{"compound": "HfTa₃Te", "space_group": "P4/nmm", "method": "r2SCAN+rVV10", "formation enthalpy [eV/atom]": -0.27}
{"compound": "CsMn(CN)3", "space_group": "I4/mmm", "method": "r2SCAN+rVV10", "formation enthalpy [eV/atom]": -0.26}
{"compound": "Sc₂IrCu", "space_group": "Fm3̄m", "method": "r2SCAN", "formation enthalpy [eV/atom]": -0.74}
{"compound": "Be₃B₂O₆", "space_group": "Cm", "method": "r2SCAN", "formation enthalpy [eV/atom]": -2.73, "experiment": "Be3B2O6 (phase not stated): formation enthalpy -3105 kJ/mol, or -2.926 eV/atom (298 K)"}
{"compound": "Li₇Rh₇B₄", "space_group": "Cmmm", "method": "PBEsol", "formation enthalpy [eV/atom]": -0.41}
{"compound": "V₂F₅", "space_group": "C2", "method": "r2SCAN+U+rVV10", "formation enthalpy [eV/atom]": -3.08}
{"compound": "PbCdOF₂", "space_group": "Cmcm", "method": "r2SCAN+rVV10", "formation enthalpy [eV/atom]": -2.07}
{"compound": "MnFe2O4", "space_group": "Cmcm", "method": "HSE06", "formation enthalpy [eV/atom]": -1.75, "experiment": "MnFe2O4 (Fd-3m): formation enthalpy -1230 kJ/mol (298 K, thermochemical tables)"}
{"compound": "LiPaO₃", "space_group": "I4₁/amd", "method": "PBE", "formation enthalpy [eV/atom]": -3.06}
{"compound": "BaRhBi", "space_group": "P2₁3", "method": "r2SCAN+rVV10", "formation enthalpy [eV/atom]": -0.64}
{"compound": "VOF", "space_group": "Pca2₁", "method": "r2SCAN", "formation enthalpy [eV/atom]": -2.95}
{"compound": "HfB₄", "space_group": "P4/mbm", "method": "PBE", "formation enthalpy [eV/atom]": -0.28}
{"compound": "Rh₅Be₄Si", "space_group": "R3̄m", "method": "r2SCAN", "formation enthalpy [eV/atom]": -0.79}
{"compound": "Na₄Mn₃Si₂O₉", "space_group": "Cm", "method": "r2SCAN+U", "formation enthalpy [eV/atom]": -2.38}
{"compound": "Pd₁₅Tl₃Bi₂", "space_group": "P4/mmm", "method": "r2SCAN", "formation enthalpy [eV/atom]": -0.24}
{"compound": "RbPt₂Te₃", "space_group": "R3̄m", "method": "PBE", "formation enthalpy [eV/atom]": -0.60}
{"compound": "RbYO₂", "space_group": "P6₃/mmc", "method": "HSE06", "formation enthalpy [eV/atom]": -2.77}
{"compound": "ReN2Cl4", "space_group": "I4/m", "method": "r2SCAN+rVV10", "formation enthalpy [eV/atom]": -0.58}
{"compound": "Li₃B₁₃N₁₄", "space_group": "P2₁", "method": "r2SCANh", "formation enthalpy [eV/atom]": -1.28}
{"compound": "Tl₂S", "space_group": "P3̄m1", "method": "r2SCAN+rVV10", "formation enthalpy [eV/atom]": -0.40, "experiment": "Tl2S (R-3): formation enthalpy -22.7 kcal/mol (298 K)"}
{"compound": "GeH₄", "space_group": "P2₁/c", "method": "r2SCAN+D4", "formation enthalpy [eV/atom]": 0.10}
{"compound": "KCdCl₃", "space_group": "Pnma", "method": "PBE", "formation enthalpy [eV/atom]": -1.50, "experiment": "formation enthalpy -844.7 kJ/mol (298 K, quoted from Glushko's handbook)"}
{"compound": "NaBeSb", "space_group": "P4/nmm", "method": "HSEsol", "formation enthalpy [eV/atom]": -0.24}
{"compound": "LiAlSi", "space_group": "F4̄3m", "method": "PBE", "formation enthalpy [eV/atom]": -0.22}
{"compound": "Pb₂Bi₄Sb₂Te₁₁", "space_group": "R3m", "method": "r2SCAN", "formation enthalpy [eV/atom]": -0.28}
{"compound": "Re₃S₃ICl₂", "space_group": "P1̄", "method": "PBE", "formation enthalpy [eV/atom]": -0.61}
{"compound": "Si₁₆Sb₆As₃₂Te₉", "space_group": "P3̄", "method": "r2SCAN+rVV10", "formation enthalpy [eV/atom]": -0.07}
{"compound": "ZrCoGeH", "space_group": "P4/nmm", "method": "r2SCAN", "formation enthalpy [eV/atom]": -0.55}
{"compound": "WP2", "space_group": "C2/m", "method": "r2SCAN", "formation enthalpy [eV/atom]": -0.39}
{"compound": "BiAsPoS₂", "space_group": "P2₁/c", "method": "r2SCAN+rVV10", "formation enthalpy [eV/atom]": -0.19}
{"compound": "Mg₃WN₄", "space_group": "Fmm2", "method": "HSE06", "formation enthalpy [eV/atom]": -0.76}
{"compound": "BaCa2Sb2", "space_group": "I4/mmm", "method": "HSEsol", "formation enthalpy [eV/atom]": -1.07}